PrMnB4 (Pbam) | r²SCAN | heat of formation: -0.47 eV atom⁻¹
Ba2WO5 (barium tungsten oxide) (Pnma) | HSE06 | heat of formation: -2.73 eV atom⁻¹
Y6RuO12 (yttrium ruthenium oxide) (R-3) | r²SCAN | heat of formation: -3.28 eV atom⁻¹
Ba7 Eu1 O24 Ti6 Zr2 (R3m) | r²SCAN | heat of formation: -3.45 eV atom⁻¹
Cd2TeSe (R3m) | r²SCAN+rVV10 | heat of formation: -0.60 eV atom⁻¹
Al1 In1 Se6 Si2 (I4/mcm) | r²SCAN+rVV10 | heat of formation: -0.60 eV atom⁻¹
Al1 Cu7 Ge3 Mn4 Se16 Yb1 (P1) | HSE06 | heat of formation: -0.67 eV atom⁻¹
Pb2CdS3 (lead cadmium sulfide) (Pnma) | r²SCAN+rVV10 | heat of formation: -0.65 eV atom⁻¹
CsNaSn2O3 (cesium sodium tin oxide) (R32) | r²SCAN | heat of formation: -1.55 eV atom⁻¹
Ba1 O4 Sb2 (C2) | r²SCANh | heat of formation: -1.88 eV atom⁻¹
YAl2 (Fd-3m) | GGA-PBEsol | heat of formation: -0.55 eV atom⁻¹; vs measured: formation enthalpy = -160.4 kJ/mol (Calvet calorimetry)
CsAuUSe3 (Cmcm) | r²SCAN+rVV10 | heat of formation: -1.26 eV atom⁻¹
Th2CmO6 (Immm) | r²SCAN | heat of formation: -3.79 eV atom⁻¹
FeAs3 (iron arsenide) (P-1) | r²SCAN | heat of formation: -0.05 eV atom⁻¹
Rb3VSe4 (rubidium vanadium selenide) (I-43m) | r²SCAN | heat of formation: -1.22 eV atom⁻¹
InMo2O4 (P-1) | r²SCAN | heat of formation: -1.74 eV atom⁻¹
La1 O1 Se1 (Cmce) | HSE06 | heat of formation: -2.73 eV atom⁻¹
Mg2ZrN2 (magnesium zirconium nitride) (P-3m1) | r²SCAN+rVV10 | heat of formation: -1.24 eV atom⁻¹
intermetallic BaTi28Tc26Pd4 (P4/mmm) | r²SCAN | heat of formation: -0.53 eV atom⁻¹
Ag2MoO5 (silver molybdenum oxide) (C2/c) | r²SCAN+U | heat of formation: -1.00 eV atom⁻¹
CsGe (cesium germanide) (P-43n) | r²SCAN | heat of formation: -0.32 eV atom⁻¹
Ag6MgF12 (silver magnesium fluoride) (R-3) | r²SCAN | heat of formation: -1.67 eV atom⁻¹
Ca10CoCr9O38(O2) (C2) | r²SCAN+U | heat of formation: -2.33 eV atom⁻¹
LiBa2BiTe (P63/mmc) | r²SCAN+rVV10 | heat of formation: -1.46 eV atom⁻¹